Calculated properties

titanium niobium carbide Ti2NbC3 (space group P-3m1)
functional: r²SCAN
atomic volume: 10.5 Å3/atom

H2O5Rb2Te (space group P-1)
functional: r²SCAN
atomic volume: 15.3 Å3/atom

B1 indium monoselenide
functional: r²SCAN
atomic volume: 25.2 Å3/atom

SeTeTlZr (space group P3m1)
functional: r2SCAN+rVV10
atomic volume: 29.8 Å3/atom

thorium rhodium germanide ThRhGe (space group Pnma)
functional: r²SCAN
atomic volume: 20.4 Å3/atom

copper mercury gallium chloride Cu5Hg2Ga5Cl24 (space group P2)
functional: r²SCAN
atomic volume: 26.0 Å3/atom

B6Ba2MgO12 (space group R-3)
functional: r²SCAN
atomic volume: 11.4 Å3/atom
experiment: volume 11.57 Å³/atom (293 K, diffraction)

samarium ruthenium germanide SmRuGe (space group P4/nmm)
functional: GGA-PBEsol
atomic volume: 20.0 Å3/atom
experiment: SmRuGe (Pnma): volume 19.11 Å³/atom (diffraction)

K-Au compound K2Au (space group I4/mcm)
functional: GGA-PBE
atomic volume: 41.9 Å3/atom

LiCo3O6 (space group C2/m)
functional: r2SCAN+U
atomic volume: 9.9 Å3/atom

GeO8Zr3 (space group I-42m)
functional: r²SCAN
atomic volume: 11.0 Å3/atom
experiment: volume 10.91 Å³/atom (diffraction)

As2Cs3O7Y (space group P3m1)
functional: r²SCAN
atomic volume: 19.9 Å3/atom

Ir2B2O (space group I4/mmm)
functional: GGA-PBE
atomic volume: 14.0 Å3/atom

zirconium tantalum carbide ZrTa3C4 (space group Cmmm)
functional: r²SCAN
atomic volume: 11.5 Å3/atom

indium aluminum sulfide InAlS3 (space group C2/m)
functional: r²SCAN
atomic volume: 21.7 Å3/atom

TlHfSe2 (space group R-3m)
functional: r2SCAN+rVV10
atomic volume: 26.0 Å3/atom

ordered Ga0.5Al1.5O3 (space group R3)
functional: r2SCAN+rVV10
atomic volume: 8.7 Å3/atom

zinc thorium nitride ZnThN2 (space group P3m1)
functional: HSE06+D3
atomic volume: 15.1 Å3/atom

lutetium sulfide (Lu2S3) (space group Pnma)
functional: r²SCAN
atomic volume: 20.3 Å3/atom

O4SiSn2 (space group C2/c)
functional: r2SCAN+rVV10
atomic volume: 16.1 Å3/atom

CsCl-type PdSc
functional: r²SCAN
atomic volume: 17.9 Å3/atom
experiment: volume 17.69 Å³/atom (diffraction)

YUAsTe2 (space group Cmcm)
functional: r²SCAN
atomic volume: 29.8 Å3/atom

Hf-Os-Ir-Pt compound Hf2OsIr2Pt3 (space group C2/m)
functional: r²SCAN
atomic volume: 15.6 Å3/atom

sodium hydroxide (NaOH) (space group Cmc21)
functional: r²SCAN
atomic volume: 9.8 Å3/atom
experiment: NaOH (P21/m): volume 10.98 Å³/atom (diffraction)